DFT results

Compound & Symmetry & System & Method & Remark & Result & observed \\
\hline
CdGePb2O4 & #107 & - & LDA & - & calculated minimum direct energy gap 0.764 eV & - \\
CaTiO3 & #221 & in the unit cell of SrTiO3 & PET-MAD-S 1.6 (machine-learned potential) & - & bulk elastic modulus 156 GPa & CaTiO3 (Pnma): bulk modulus = 171 GPa (high-pressure diffraction) \\
SnSiGe2 & #8 & (001) biaxial strain, ε_∥ = +2%, ε_⊥ = 0 & PBE0 & - & calculated minimum direct energy gap 1.168 eV & - \\
Mg2PbSn2S5 & I4/mmm & +1% biaxial strain in the (001) plane & PBE & doubtful: the gap is so narrow that the bands may be crossed or inverted & calculated minimum direct energy gap 0.129 eV & - \\
Zn3SeTe2 & #119 & - & PBEsol & without LO-TO splitting & top zone-centre optical mode 207 cm-1 & - \\
MgCoF5 & C2/c & - & PBE+U & - & calculated band gap on the k-point mesh, which may exceed the true gap (0 if below 0.1 eV) 2.01 eV & - \\
AuAgO8I2 & #160 & - & PBE+D3(BJ) & doubtful & enthalpy of formation 0.05 eV/atom & - \\
C14 Be2V & #194 & - & PBEsol & - & enthalpy of formation -0.21 eV/atom & - \\
Hf2ZrTiS8 & #121 & - & HSEsol & - & calculated electronic band gap 1.46 eV & - \\
AgInTe2 & #123 & - & PBE & - & volume per atom 27.9 A^3/atom & AgInTe2 (I-42d): volume = 33.02 Å³/atom (diffraction) \\
Sr2HfRuO6 & #87 & (100) biaxial strain, ε_∥ = +2%, ε_⊥ = 0 & RPBE & - & electronic DOS in a window of about ±0.2 eV centered on the Fermi energy 0.304 states/eV per atom; DOS spin polarization near E_F -99.54 %; highest spin moment of any atom 1.381 μ_B; energy relative to the unstrained structure 11.60 meV/atom; mean in-plane stress σ_∥ (positive = tensile) 6.521 GPa & - \\
Ga2SeS & #187 & (0001)-plane biaxial strain: -1% & HSE06@PBE & - & calculated minimum direct energy gap 2.094 eV & - \\
LaAgSeTe & #14 & - & PBE & - & mean first-shell distance at the Se site 2.653 Å & - \\
PbGe & #216 & - & PBEsol & - & electronic DOS in a window of about ±0.2 eV centered on the Fermi energy 0.170 states/eV per atom; average Fermi velocity 8.144 10⁵ m/s & - \\
NbWV2O8 & Imm2 & - & PBEsol & - & volume per atom 10.7 A^3/atom & - \\
MoTe2 & - & free-standing 2D crystal & LDA (VWN) & - & calculated minimum direct energy gap 1.200 eV & - \\